First-principles data

## tungsten boride WB4 in Immm, -1.5% (001) biaxial strain
DFT-PBEsol results
lattice parameter a: 2.913 Å
cell length b: 4.877 Å
cell length c: 5.792 Å
mass per unit volume: 9.164 g/cm3
mean nearest-neighbour distance: 1.874 Å
shortest B–neighbor distance in the first coordination shell: 1.792 Å
experiment: unstrained WB4 (P63/mmc): density 10.158 g/cm³

## WMoSe4 in C2/m, -4.5% uniaxial strain along [010], other dimensions held
PBE+D3(BJ) results
computed minimum direct band gap: 1.037 eV
experiment: unstrained WMoSe4 (alloy, P63/mmc): smallest direct gap 1.6 eV (80 K, reflectance)

## aluminum tantalum niobium oxide Al2TaNbO8 in Cm
WC results
compression modulus: 185 GPa

## cesium lithium scandium chloride Cs2LiScCl6 in R-3m
DFT-PBE results
computed E_g: 3.9 eV

## yttrium silver germanide YAgGe in P-62m, ε_[11-20] = -1%, uniaxial
SCAN results
remark: doubtful: the k-mesh, or the interpolation on it, may be too coarse
DOS within ~0.2 eV of E_F: 0.119 states/eV per atom

## K3MoBr6 in Fm-3m
LAK results
magnetic moment per atom: 0.3 Bohr magnetons per atom

## manganese platinum telluride MnPtTe2 in Imm2, +3.6% (001) biaxial strain
DFT-PBEsol results
DOS within ~0.2 eV of E_F: 0.657 states/eV per atom
spin polarization ratio near the Fermi energy: -18.97 %
largest local spin magnetic moment μ_spin: 3.584 μB
average in-plane stress (σ_xx + σ_yy)/2 (tensile > 0): 3.227 GPa

## Ti-W-Co compound TiWCo6 in P4/mmm, biaxially strained by +2.25% in the (001) plane, cell otherwise fixed
DFT-PBE results
mean nearest-neighbour distance: 2.554 Å
shortest Ti–neighbor distance in the first coordination shell: 2.574 Å
longest Ti bond length in the first coordination shell: 2.586 Å

## ZrTiP2Cl2, 2D sheet
DFT-HSE06 results
remark: doubtful
CBM depth below vacuum: 4.5 eV

## In2GaAlN4 in I-4, +1.5% biaxial strain in the (001) plane
PBE0@PBE results
computed E_g: 2.5 eV

## Ag-Cu-Sn compound Ag3Cu3Sn2 in Pm
DFT-PBE results
DOS within ~0.2 eV of E_F: 0.287 states/eV per atom

## vanadium oxide VO2 in Fm-3m
PET-OMat-S (machine-learned potential) results
wavenumber of the lowest-lying optical phonon at the Brillouin zone centre (negative if imaginary): 343.7 1/cm

## InGa3N4 in P3m1
revPBE+D3(BJ) results
formation energy from the elements: -0.3 eV/atom

## tantalum oxide Ta2O5 in Cmmm
DFT-PBE results
computed E_g: 2.2 eV
experiment: Ta2O5 (orthorhombic): band gap 4.1 eV

## NaSbSe2 in R-3m
DFT-PBEsol results
elastic constant C33: 53.49 GPa
elastic constant C44: 23.42 GPa
VRH Poisson's ratio: 0.255
polycrystalline longitudinal sound velocity: 3.767 km/s
S-wave velocity of the polycrystalline material: 2.159 km/s
Debye temperature derived from elastic moduli: 243.1 K

## BaLi2SnSe4 in I-42m
HSE06@PBE results
computed minimum direct band gap: 2.488 eV
experiment: band gap 2.18 eV (powder)

## NaSb2NbO6 in P4mm
DFT-PBE results
remark: doubtful
cell length c: 10.01 Å

## Ge7Si3 in Imm2
DFT-PBEsol results
formation energy from the elements: 0.0 eV/atom

## PtNiGeSi in Pm
DFT (LDA) results
DOS within ~0.2 eV of E_F: 0.322 states/eV per atom

## zinc-blende ScN in F-43m
SevenNet-l3i5 (machine-learned potential) results
modulus of rigidity (Hill average): 46.01 GPa
modulus of elasticity (Hill average): 125.0 GPa
E − E_rocksalt: 304.0 meV atom⁻¹
VRH Poisson's ratio: 0.358
polycrystalline longitudinal sound velocity: 7.895 km/s
S-wave velocity of the polycrystalline material: 3.712 km/s

## B3 ZnO, biaxially strained by -4.5% in the (110) plane, cell otherwise fixed
DFT-PBEsol results
remark: doubtful
low-frequency dielectric constant: 9
experiment: unstrained ZnO (P63mc): static permittivity 8.8 (298 K)

## magnesium lead selenide MgPbSe2 in P3m1
DFT (LDA) results
mean atomic volume: 31 Å³ per atom

## wurtzite BP
SevenNet-0 (machine-learned potential) results
mean atomic volume: 12 Å³ per atom
experiment: BP (F-43m): volume 11.77 Å³/atom (diffraction)

## SnGeN2 in Ima2
DFT-PBEsol results
mean atomic volume: 14 Å³ per atom